Calculations on GeTiCSn (P3m1) with r2SCAN+rVV10 yield a D(E) averaged from about 0.2 eV below to about 0.2 eV above E_F of 0.635 states/eV per atom and a Fermi-surface average of v_F of 2.887 10⁵ m/s. Calculations on ordered Sn0.1Si0.9 (R3m, #160) (with the lattice vectors of GeSi9) with RPBE yield a D(E) averaged from about 0.2 eV below to about 0.2 eV above E_F of 0.066 states/eV per atom. Calculations on InGaPSb (R3m, #160) (uniaxially strained by -1.6% along [0001]) with PBE+D3(BJ) yield a D(E) averaged from about 0.2 eV below to about 0.2 eV above E_F of 0.144 states/eV per atom, an elastic strain energy of 1.831 meV/atom and a uniaxial normal stress (compression negative) of -1.420 GPa. Calculations on BaSrNb2O6 (R-3m, #166) (with the lattice vectors of BaSrTi2O6) with r²SCAN yield a D(E) averaged from about 0.2 eV below to about 0.2 eV above E_F of 0.228 states/eV per atom. With LDA, we obtain for SnTaS2Se2 (P3m1, #156) a D(E) averaged from about 0.2 eV below to about 0.2 eV above E_F of 0.478 states/eV per atom. Calculations on MoAs (P63/mmc) with r²SCAN yield a D(E) averaged from about 0.2 eV below to about 0.2 eV above E_F of 0.454 states/eV per atom. With GGA-PBE, we obtain for WMoCo2Al4 (Pmm2, #25) (-1% biaxial strain parallel to (001)) (remark: not the ground state) a D(E) averaged from about 0.2 eV below to about 0.2 eV above E_F of 0.772 states/eV per atom, an electron spin polarization in an energy window around E_F of 7.25 %, a maximum local spin moment of 0.913 Bohr magnetons, an elastic strain energy of 2.445 meV/atom and an average of the two in-plane principal stresses (tension taken as positive) of -2.882 GPa. With GGA-PBE, we obtain for α-dititanium trioxide (+2% (10-10) biaxial strain, out-of-plane dimension fixed) (remark: doubtful) a D(E) averaged from about 0.2 eV below to about 0.2 eV above E_F of 0.463 states/eV per atom. Calculations on hexagonal tantalum diboride (+1.5% biaxial strain parallel to (0001)) with GGA-PBE yield a D(E) averaged from about 0.2 eV below to about 0.2 eV above E_F of 0.339 states/eV per atom, a Fermi-surface average of v_F of 8.500 10⁵ m/s, an elastic strain energy of 6.422 meV/atom and an average of the two in-plane principal stresses (tension taken as positive) of 7.728 GPa. Calculations on tetragonal perovskite monostrontium ruthenate (I4/mcm, #140) with SCAN yield a D(E) averaged from about 0.2 eV below to about 0.2 eV above E_F of 0.589 states/eV per atom, an electron spin polarization in an energy window around E_F of 16.21 % and a maximum local spin moment of 0.144 Bohr magnetons. Experiment gives SrRuO3 (Pnma) an ordered moment of 1.4 μB (for Ru, at a low temperature, by neutron diffraction, on a powder). Calculations on PbTiN2 (R-3m, #166) (under an applied pressure of 8 GPa) with GGA-PBEsol yield a D(E) averaged from about 0.2 eV below to about 0.2 eV above E_F of 0.149 states/eV per atom. With MS2, we obtain for Ge2Ga2Te5 (P-3m1, #164) a D(E) averaged from about 0.2 eV below to about 0.2 eV above E_F of 0.362 states/eV per atom. Calculations on W4Ta3 (I4mm, #107) with vdW-DF-cx yield a D(E) averaged from about 0.2 eV below to about 0.2 eV above E_F of 0.753 states/eV per atom. Calculations on TiWCN (R3m, #160) (with the lattice vectors of TiNbCN) with GGA-PBE yield a D(E) averaged from about 0.2 eV below to about 0.2 eV above E_F of 0.350 states/eV per atom and a Fermi-surface average of v_F of 5.903 10⁵ m/s. Calculations on TiSnN2 (R-3m, #166) (under an applied pressure of 7.5 GPa) with GGA-PBE yield a D(E) averaged from about 0.2 eV below to about 0.2 eV above E_F of 0.172 states/eV per atom and a Fermi-surface average of v_F of 2.828 10⁵ m/s. With r²SCAN, we obtain for a free-standing 2D crystal of SnTiSSe3 a D(E) averaged from about 0.2 eV below to about 0.2 eV above E_F of 0.181 states/eV per atom. Calculations on RuCoAl2 (I4/mmm, #139) (uniaxially strained by +2% along [100]) with PW91 (remark: doubtful) yield a D(E) averaged from about 0.2 eV below to about 0.2 eV above E_F of 0.540 states/eV per atom. With vdW-DF-cx, we obtain for GeSi4C (P3m1, #156) a D(E) averaged from about 0.2 eV below to about 0.2 eV above E_F of 0.108 states/eV per atom. With WC, we obtain for niobium(II) sulfide (P-6m2, #187) a D(E) averaged from about 0.2 eV below to about 0.2 eV above E_F of 0.603 states/eV per atom and a Fermi-surface average of v_F of 5.790 10⁵ m/s. With GGA-PBEsol, we obtain for Pd5Ge2 (R-3m, #166) a D(E) averaged from about 0.2 eV below to about 0.2 eV above E_F of 0.312 states/eV per atom. Calculations on B2 NiAl (Pm-3m) with rSCAN yield a D(E) averaged from about 0.2 eV below to about 0.2 eV above E_F of 0.397 states/eV per atom and a Fermi-surface average of v_F of 7.627 10⁵ m/s. Calculations on Cu4CoNiSn2 (Amm2, #38) (uniaxially strained by +2.4% along [001]) with TPSS yield a D(E) averaged from about 0.2 eV below to about 0.2 eV above E_F of 0.561 states/eV per atom. Calculations on Fe2Pt3PdNi2 (Pmm2, #25) with GGA-PBE yield a D(E) averaged from about 0.2 eV below to about 0.2 eV above E_F of 0.848 states/eV per atom, an electron spin polarization in an energy window around E_F of -51.28 % and a maximum local spin moment of 3.157 Bohr magnetons. Calculations on Be2MnScSi2 (P-3m1, #164) (under an applied pressure of 4 GPa) with GGA-PBEsol yield a D(E) averaged from about 0.2 eV below to about 0.2 eV above E_F of 0.422 states/eV per atom. With r²SCAN, we obtain for Nb4TiN5 (I4/mmm, #139) (+1% biaxial strain parallel to (100)) (remark: doubtful) a D(E) averaged from about 0.2 eV below to about 0.2 eV above E_F of 0.428 states/eV per atom. With revPBE, we obtain for ordered Pt2Si0.5Ge0.5 (P-6m2, #187) a D(E) averaged from about 0.2 eV below to about 0.2 eV above E_F of 0.466 states/eV per atom. With GGA-PBEsol, we obtain for MnCoSeTe (P3m1) (+1.5% uniaxial strain along [0001]) a D(E) averaged from about 0.2 eV below to about 0.2 eV above E_F of 0.806 states/eV per atom, a Fermi-surface average of v_F of 3.085 10⁵ m/s, an electron spin polarization in an energy window around E_F of -5.98 %, a maximum local spin moment of 3.330 Bohr magnetons, an elastic strain energy of 0.734 meV/atom and a uniaxial normal stress (compression negative) of 1.027 GPa. Calculations on B1 chromium(III) nitride with PBEsol+SOC (remark: not the ground state) yield a D(E) averaged from about 0.2 eV below to about 0.2 eV above E_F of 1.224 states/eV per atom, a Fermi-surface average of v_F of 2.435 10⁵ m/s and a maximum local spin moment of 1.735 Bohr magnetons. When it is measured, the ordered moment is 2.4 μB (for Cr, in the orthorhombic phase below the Néel point, by neutron diffraction). Calculations on ordered Hf1.5Ti1.5C2 (P3m1, #156) with TPSS yield a D(E) averaged from about 0.2 eV below to about 0.2 eV above E_F of 0.395 states/eV per atom. Calculations on NbW2 (P-3m1) with GGA-PBE yield a D(E) averaged from about 0.2 eV below to about 0.2 eV above E_F of 0.444 states/eV per atom and a Fermi-surface average of v_F of 8.201 10⁵ m/s. With PBEsol+SOC, we obtain for TiNbGe4 (Amm2, #38) a D(E) averaged from about 0.2 eV below to about 0.2 eV above E_F of 0.562 states/eV per atom. Calculations on AlPtCu2 (P2/m, #10) with SCAN yield a D(E) averaged from about 0.2 eV below to about 0.2 eV above E_F of 0.302 states/eV per atom and a Fermi-surface average of v_F of 7.159 10⁵ m/s.